With DFT (r2SCAN), we obtain for Sc4Pt9Al24 in P-1 a Sc 3d electron count per atom (filled states) of 2.0, a band center ε_3d − E$_F$ of occupied Sc states of -1.93 eV, a Pt 5d electron count per atom (filled states) of 9.0, a band center ε_5d − E$_F$ of occupied Pt states of -4.69 eV, an Al 3p electron count per atom (filled states) of 2.2 and a band center ε_3p − E$_F$ of occupied Al states of -3.92 eV.

Calculations on TlNiAsBr$_6$ in No. 149 with r²SCAN+U+rVV10 yield a principal EFG component V$_{zz}$ at the As site of 0.115 ×10²¹ V/m², a η$_Q$(As) of 0.00, an As quadrupolar coupling constant C$_Q$ (absolute value) of 0.865 MHz, a maximum arsenic nuclear quadrupole resonance (NQR) frequency of 0.433 MHz, a principal EFG component V$_{zz}$ at the Br site of -26.5 ×10²¹ V/m² and a η$_Q$(Br) of 0.72.

With DFT (r2SCAN), we obtain for the platinum germanide Pt$_5$Ge in No. 12 a principal EFG component V$_{zz}$ at the Ge site of 4.15 ×10²¹ V/m², a η$_Q$(Ge) of 0.55, a Ge quadrupolar coupling constant C$_Q$ (absolute value) of 19.7 MHz and a maximum germanium nuclear quadrupole resonance (NQR) frequency of 3.19 MHz.

With DFT (r2SCAN), we obtain for Zr4InGe in P4/mcc a mean interband ε″ (800–2500 nm) of 32.

With hybrid DFT (HSE06), we obtain for Fe$_2$Al$_9$Si$_4$O$_{24}$ in No. 12 a calculated energy gap of 0.67 eV.

Calculations on the iridium zirconium silicide Ir$_2$ZrSi in No. 63 with DFT (r2SCAN) (remark: metallic, and in good metals electrons carry most of the heat) yield a carrier thermal conductivity at 300 K according to the Wiedemann–Franz law of 14 W/mK, a bulk/shear modulus ratio of 2.42, a longitudinal sound velocity of 5.33 km/s, a transverse speed of sound of 2.75 km/s, a Debye-averaged speed of sound of 3.08 km/s, a θ$_{Debye}$ of 368 K and a κ$_{ph}$,min of 0.97 W/mK.

In the lab, Ho2CuGe4O12 (P-1) shows a volume of 13.06 Å³/atom (diffraction). With r²SCAN+U, we obtain for Ho$_2$CuGe$_4$O$_{12}$ in No. 2 a volume of 13.1 Å3/atom.

Calculations on Li$_2$NiSiO$_4$ in No. 7 with r²SCAN+U yield a ΔE$_f$ of -2.37 eV/atom.

With DFT (r2SCAN), we obtain for intermetallic Ta$_2$FeNi in No. 38 an absorption cross section per unit volume of a small sphere in water from 400 to 700 nm of 9.5 μm²/μm³ and an absorption cross section per unit volume of a small sphere in water from 700 to 1350 nm of 3.6 μm²/μm³.

Calculations on the magnesium tantalum nitride Mg$_5$Ta$_3$N$_8$ in No. 166 with DFT (r2SCAN) yield an average Bader charge of Mg of 1.72 e, an average Bader charge of Ta of 2.48 e and an average Bader charge of N of -2.01 e.

Calculations on MoPdPt in Pnma with DFT (r2SCAN) yield a Mo 4d electron count per atom (filled states) of 5.1, a band center ε_4d − E$_F$ of occupied Mo states of -2.97 eV, a Pd 4d electron count per atom (filled states) of 9.1, a band center ε_4d − E$_F$ of occupied Pd states of -3.71 eV, a Pt 5d electron count per atom (filled states) of 8.8 and a band center ε_5d − E$_F$ of occupied Pt states of -4.01 eV.

Calculations on Ca$_2$Rh$_5$B$_2$Bi in No. 127 with DFT (r2SCAN) yield a principal EFG component V$_{zz}$ at the Ca site of 2.75 ×10²¹ V/m², a η$_Q$(Ca) of 0.86, a Ca quadrupolar coupling constant C$_Q$ (absolute value) of 2.72 MHz, a maximum calcium nuclear quadrupole resonance (NQR) frequency of 0.536 MHz, a principal EFG component V$_{zz}$ at the B site of -0.58 ×10²¹ V/m² and a η$_Q$(B) of 0.92.